{"compound": "Po3AsP", "space_group": "P2/c, monoclinic", "method": "r2SCAN+rVV10", "calculated band gap [eV]": 0.00}
{"compound": "PbGaBO4", "space_group": "Pnma, orthorhombic", "method": "evGW0@PBEsol", "calculated band gap [eV]": 4.67}
{"compound": "La6UO12", "space_group": "R-3, rhombohedral", "system": "under biaxial strain of +0.5% in the (0001) plane", "method": "DFT-HSE06", "calculated band gap [eV]": 3.73}
{"compound": "K2AgAuO2", "space_group": "C2/m, monoclinic", "method": "DFT-HSE06", "calculated band gap [eV]": 2.81}
{"compound": "MnIr3", "space_group": "I4/mmm, tetragonal", "system": "parallel (FM) spin order", "method": "DFT-PBEsol", "calculated band gap [eV]": 0.00}
{"compound": "RbNaPo", "space_group": "P4/nmm", "method": "DFT-HSE06", "calculated band gap [eV]": 1.93}
{"compound": "La2O3 (lanthanum oxide)", "space_group": "Pnma, orthorhombic", "method": "DFT-r2SCAN", "calculated band gap [eV]": 2.90, "measured": "La2O3 (P-3m1): band gap = 5.4 eV"}
{"compound": "CuClI", "space_group": "P-1", "system": "+1.5% uniaxial strain along [100]", "method": "rev-vdW-DF2", "calculated band gap [eV]": 0.00}
{"compound": "C3H9ClSn", "space_group": "P21/m", "method": "CAM-B3LYP", "calculated band gap [eV]": 8.97}
{"compound": "Sn4SeS3", "space_group": "Cm, monoclinic", "system": "Cm site ordering, fraction of unlike pairs = 40%", "method": "DFT-HSE06", "calculated band gap [eV]": 0.65, "measured": "SnS0.75Se0.25 (alloy, orthorhombic, Pnma): smallest direct gap = 1.2 eV (film, UV-Vis transmission)"}
{"compound": "MgMnIr2", "space_group": "R-3m", "method": "HSE12s", "calculated band gap [eV]": 0.00}
{"compound": "BaMgAg2As2O8", "space_group": "P-3, trigonal", "system": "with the lattice vectors of BaMgAg2V2O8", "method": "N12-SX", "calculated band gap [eV]": 3.52}
{"compound": "CrMg3", "space_group": "I4/mmm", "method": "DFT-HSE06", "calculated band gap [eV]": 0.00}
{"compound": "Co2PdCu2", "space_group": "C2/m", "system": "spins up-up-down", "method": "OFR2", "calculated band gap [eV]": 0.00}
{"compound": "HfZr6In", "space_group": "Amm2, orthorhombic", "system": "uniaxial [001] strain of -1.6%", "method": "HSE12s", "calculated band gap [eV]": 0.00}
{"compound": "hcp argon", "space_group": "P6_3/mmc, hexagonal", "method": "HSE06+D3", "calculated band gap [eV]": 10.18, "measured": "Ar (solid): band gap = 14.2 eV (direct)"}
{"compound": "NbCo2NiSi5", "space_group": "P3m1, trigonal", "method": "DFT-r2SCAN", "calculated band gap [eV]": 0.00}
{"compound": "NaGaAsH", "space_group": "P6_3mc, hexagonal", "system": "with the lattice vectors of NaGaPH", "method": "DFT-HSE06", "calculated band gap [eV]": 2.22}
{"compound": "C8H6O2", "space_group": "P2_1/c, monoclinic", "method": "optB88-vdW", "calculated band gap [eV]": 2.86}
{"compound": "Mg2CdZn2Te5", "space_group": "I-4m2", "method": "DFT-HSE06", "calculated band gap [eV]": 2.24}
{"compound": "Ga2InNAs2", "space_group": "P3m1", "method": "DFT-HSE06", "calculated band gap [eV]": 0.00}
{"compound": "TiCl2", "space_group": "Fmm2", "system": "+1% biaxial strain in the (010) plane, other dimensions held", "method": "r2SCAN+D3(BJ)", "calculated band gap [eV]": 0.87}
{"compound": "CdAl4As2P2S", "space_group": "Pm, monoclinic", "system": "under biaxial strain of -0.75% in the (001) plane", "method": "GLLB-SC", "calculated band gap [eV]": 2.49}
{"compound": "SnGe3O8", "space_group": "C2/m, monoclinic", "system": "uniaxial [100] strain of -1%", "method": "HSE06@PBE", "calculated band gap [eV]": 3.17}
{"compound": "LaInS2", "space_group": "R-3m, rhombohedral", "method": "DFT-r2SCAN", "calculated band gap [eV]": 1.82}
{"compound": "Co2PdPtNi5", "space_group": "P-1, triclinic", "system": "P-1 site ordering, fraction of unlike pairs = 0%", "method": "DFT-HSE06", "calculated band gap [eV]": 0.00}
{"compound": "VPd5Si", "space_group": "P4/mmm, tetragonal", "system": "with the lattice vectors of TiPd5Si", "method": "DFT (LDA)", "calculated band gap [eV]": 0.00}
{"compound": "CsInBiH", "space_group": "P3m1, trigonal", "system": "+2% biaxial strain parallel to (0001), zero out-of-plane strain", "method": "DFT-HSE06", "remark": "doubtful", "calculated band gap [eV]": 0.35}
{"compound": "Mg2Hg3S4Se", "space_group": "Imm2, orthorhombic", "method": "PBEsol+D3(BJ)", "calculated band gap [eV]": 0.52}
{"compound": "C10H10Br4", "space_group": "P2_1/c, monoclinic", "system": "at p = 2 GPa", "method": "HISS", "calculated band gap [eV]": 4.06}
{"compound": "AgNbWO6", "space_group": "P-42_1m, tetragonal", "method": "DFT-HSE06", "calculated band gap [eV]": 3.81}
{"compound": "Mn3FeNi4", "space_group": "P2/m", "method": "DFT-PBEsol", "calculated band gap [eV]": 0.00}